Simulation summary

Crystal & Symmetry & Case & observed & Method & Remark & Volume [Å³ per atom] \\
\hline
BaCaY4O8 & F-43m & - & - & HSE06 hybrid DFT & - & 17 \\
AlS & P63/mmc & - & - & sX-LDA & - & 21 \\
C$_{2}$FeN$_{2}$S$_{2}$ & C2/m, No. 12 & under uniaxial strain of -1.5% in the [100] direction & unstrained C2FeN2S2 (C2/m): volume 16.92 Å³/atom (10 K, diffraction) & r²SCAN+rVV10 & not the ground state & 16 \\
potassium fluoride KF$_{2}$ & R-3m, No. 166 & - & - & optPBE-vdW & - & 21 \\